First-principles data

Task: estimate the r2SCAN+U+rVV10 result for Ba4ZnScRuMoO12 (Pmmn).
Answer: largest atomic magnetic moment 1.51 μ_B, saturation magnetisation μ_0M_s 0.00 T and E(lowest non-FM order) − E(FM) -31 meV per magnetic atom

Task: estimate the DFT (r2SCAN) result for Cu4GeO4 (No. 12) (remark: the magnetic order is undecided).
Answer: largest atomic magnetic moment 0.65 μ_B, saturation magnetisation μ_0M_s 0.12 T, spin polarization ratio at the Fermi energy (absolute value) 14 % and E(lowest non-FM order) − E(FM) 0.0 meV per magnetic atom

Q: What does r2SCAN+rVV10 give for Co2FeNb3Te6 (No. 157)?
A: The largest atomic magnetic moment is 1.65 μ_B, the saturation magnetisation μ_0M_s is 0.00 T and the E(lowest non-FM order) − E(FM) is -14 meV per magnetic atom.

Q: What does r2SCAN+U give for CaV3O7 (Pnma) (remark: the magnetic order is undecided)?
A: The largest atomic magnetic moment is 0.71 μ_B, the saturation magnetisation μ_0M_s is 0.00 T and the E(lowest non-FM order) − E(FM) is -1 meV per magnetic atom.

Task: estimate the DFT (r2SCAN) result for NbOF (No. 10).
Answer: largest atomic magnetic moment 0.44 μ_B, saturation magnetisation μ_0M_s 0.00 T, spin polarization ratio at the Fermi energy (absolute value) 0.00 % and E(lowest non-FM order) − E(FM) -11 meV per magnetic atom

Q: What does DFT (r2SCAN) give for VCoP (No. 62)?
A: The largest atomic magnetic moment is 1.23 μ_B, the saturation magnetisation μ_0M_s is 0.00 T, the spin polarization ratio at the Fermi energy (absolute value) is 0.00 % and the E(lowest non-FM order) − E(FM) is -33 meV per magnetic atom.

Q: What does DFT (r2SCAN) give for V3O4 (No. 109)?
A: The largest atomic magnetic moment is 1.75 μ_B.

Q: What does DFT (r2SCAN) give for La2MnN3 (Immm)?
A: The largest atomic magnetic moment is 2.93 μ_B, the saturation magnetisation μ_0M_s is 0.00 T and the E(lowest non-FM order) − E(FM) is -160 meV per magnetic atom.

Q: What does DFT (r2SCAN) give for Mn2Ti3N5 (P4/mmm)?
A: The largest atomic magnetic moment is 3.35 μ_B, the saturation magnetisation μ_0M_s is 0.21 T, the spin polarization ratio at the Fermi energy (absolute value) is 6 % and the E(lowest non-FM order) − E(FM) is -36 meV per magnetic atom.

Q: What does DFT (r2SCAN) give for Zn3AlCrN4 (P2/m)?
A: The largest atomic magnetic moment is 2.58 μ_B, the saturation magnetisation μ_0M_s is 0.00 T and the E(lowest non-FM order) − E(FM) is -2 meV per magnetic atom.

Task: estimate the DFT (r2SCAN) result for AgF2 (Cmce).
Answer: largest atomic magnetic moment 0.48 μ_B, saturation magnetisation μ_0M_s 0.00 T and E(lowest non-FM order) − E(FM) -67 meV per magnetic atom
Experimentally, AgF2 (Pbca) has an ordered moment of 0.7 μB (powder, for Ag, neutron diffraction).

Q: What does r2SCAN+U give for Ni2NbO5 (P-1)?
A: The largest atomic magnetic moment is 1.66 μ_B, the saturation magnetisation μ_0M_s is 0.41 T and the E(lowest non-FM order) − E(FM) is 2 meV per magnetic atom.

Task: estimate the DFT (r2SCAN) result for SrRu2Te5 (No. 31) (remark: the magnetic order is undecided).
Answer: largest atomic magnetic moment 0.30 μ_B, saturation magnetisation μ_0M_s 0.03 T, spin polarization ratio at the Fermi energy (absolute value) 25 % and E(lowest non-FM order) − E(FM) 0.0 meV per magnetic atom

Task: estimate the r2SCAN+U result for YCu2O4 (No. 15).
Answer: largest atomic magnetic moment 0.64 μ_B, saturation magnetisation μ_0M_s 0.00 T and E(lowest non-FM order) − E(FM) -2 meV per magnetic atom

Q: What does r2SCAN+U give for CoO (No. 194)?
A: The largest atomic magnetic moment is 2.58 μ_B and the E(lowest non-FM order) − E(FM) is -65.1 meV per magnetic atom.
In experiments on CoO (rock salt, Fm-3m), the ordered moment is 3.8 μB (for Co).

Q: What does DFT (r2SCAN) give for Mg2VO4 (No. 8) (remark: the magnetic order is undecided)?
A: The largest atomic magnetic moment is 0.78 μ_B, the saturation magnetisation μ_0M_s is 0.16 T and the E(lowest non-FM order) − E(FM) is 0.0 meV per magnetic atom.

Q: What does r2SCAN+U give for CuZnV2O6 (No. 12)?
A: The largest atomic magnetic moment is 0.49 μ_B, the saturation magnetisation μ_0M_s is 0.00 T and the spin polarization ratio at the Fermi energy (absolute value) is 0.00 %.

Task: estimate the DFT (r2SCAN) result for YSc2Ge (No. 62) (remark: the magnetic order is undecided).
Answer: largest atomic magnetic moment 0.48 μ_B, saturation magnetisation μ_0M_s 0.00 T and spin polarization ratio at the Fermi energy (absolute value) 0.00 %

Q: What does DFT (r2SCAN) give for K3SrNb2Mo2O12 (C2/c)?
A: The largest atomic magnetic moment is 0.52 μ_B, the saturation magnetisation μ_0M_s is 0.00 T, the spin polarization ratio at the Fermi energy (absolute value) is 0.00 % and the E(lowest non-FM order) − E(FM) is -22 meV per magnetic atom.

Q: What does DFT (r2SCAN) give for CuHfO3 (No. 7)?
A: The largest atomic magnetic moment is 0.57 μ_B, the saturation magnetisation μ_0M_s is 0.00 T and the E(lowest non-FM order) − E(FM) is -69 meV per magnetic atom.

Q: What does DFT (r2SCAN) give for Co2Ru5 (No. 12) (remark: the magnetic order is undecided)?
A: The largest atomic magnetic moment is 2.07 μ_B, the saturation magnetisation μ_0M_s is 0.51 T, the spin polarization ratio at the Fermi energy (absolute value) is 21 % and the E(lowest non-FM order) − E(FM) is 1 meV per magnetic atom.

Task: estimate the DFT (r2SCAN) result for HfMoCo4ZnAl (No. 123).
Answer: largest atomic magnetic moment 1.36 μ_B, saturation magnetisation μ_0M_s 0.00 T, spin polarization ratio at the Fermi energy (absolute value) 0.00 % and E(lowest non-FM order) − E(FM) -59 meV per magnetic atom

Q: What does hybrid DFT (HSE06) give for HgMn4Te4 (No. 139)?
A: The largest atomic magnetic moment is 4.45 μ_B, the saturation magnetisation μ_0M_s is 0.00 T and the E(lowest non-FM order) − E(FM) is -215 meV per magnetic atom.

Task: estimate the hybrid DFT (HSE06) result for Sr2V3O9 (No. 9).
Answer: largest atomic magnetic moment 0.70 μ_B, saturation magnetisation μ_0M_s 0.00 T and E(lowest non-FM order) − E(FM) -3 meV per magnetic atom

Q: What does DFT (r2SCAN) give for Fe3CoSb4 (No. 10)?
A: The largest atomic magnetic moment is 2.61 μ_B, the saturation magnetisation μ_0M_s is 0.00 T, the spin polarization ratio at the Fermi energy (absolute value) is 0.00 % and the E(lowest non-FM order) − E(FM) is -36 meV per magnetic atom.

Task: estimate the r2SCAN+U result for CrRuO4 (No. 109).
Answer: largest atomic magnetic moment 2.22 μ_B, saturation magnetisation μ_0M_s 0.00 T and spin polarization ratio at the Fermi energy (absolute value) 100 %

Q: What does DFT (r2SCAN) give for Co5Pd3 (No. 47) (remark: the magnetic order is undecided)?
A: The largest atomic magnetic moment is 2.11 μ_B, the saturation magnetisation μ_0M_s is 1.21 T, the spin polarization ratio at the Fermi energy (absolute value) is 64 % and the E(lowest non-FM order) − E(FM) is 3 meV per magnetic atom.

Task: estimate the hybrid DFT (HSE06) result for KBiScOsO6 (R3).
Answer: largest atomic magnetic moment 1.36 μ_B, saturation magnetisation μ_0M_s 0.00 T and E(lowest non-FM order) − E(FM) -48 meV per magnetic atom

Q: What does r2SCAN+U give for AlVO2(BO3) (P-1) (remark: the magnetic order is undecided)?
A: The largest atomic magnetic moment is 0.85 μ_B, the saturation magnetisation μ_0M_s is 0.17 T and the E(lowest non-FM order) − E(FM) is 0.0 meV per magnetic atom.

Q: What does DFT (r2SCAN) give for MnPd4H (No. 123) (remark: the magnetic order is undecided)?
A: The largest atomic magnetic moment is 4.30 μ_B, the saturation magnetisation μ_0M_s is 0.00 T, the spin polarization ratio at the Fermi energy (absolute value) is 0.00 % and the E(lowest non-FM order) − E(FM) is -1 meV per magnetic atom.

Task: estimate the DFT (r2SCAN) result for Ni3Pd11Sb2 (No. 59) (remark: the magnetic order is undecided).
Answer: largest atomic magnetic moment 0.85 μ_B, saturation magnetisation μ_0M_s 0.12 T, spin polarization ratio at the Fermi energy (absolute value) 27 % and E(lowest non-FM order) − E(FM) 0.0 meV per magnetic atom

Q: What does r2SCAN+U give for CuMgCoO3 (No. 11)?
A: The largest atomic magnetic moment is 2.55 μ_B, the saturation magnetisation μ_0M_s is 0.00 T and the E(lowest non-FM order) − E(FM) is -54 meV per magnetic atom.